[PBEsol] L12 Ni3Si, uniaxially strained by +1.6% along [111], zero transverse strain (remark: doubtful): resistivity from phonons at 300 K (in the basal plane) = 38.89 μΩ cm, resistivity from phonons at 300 K (along c) = 40.26 μΩ cm, electron-phonon coupling constant λ = 0.114, electrons' mean free path at 300 K = 10.44 nm [experiment: unstrained Ni3Si (Pm-3m): resistivity 93 μΩ cm (293 K), resistivity 90 μΩ cm (295 K, upper end of the range 80–90 quoted in a review's table)]
[LDA] anatase TiO2, at p = 1.5 GPa: lowest optical phonon at the zone centre (negative if imaginary) = 154.3 cm⁻¹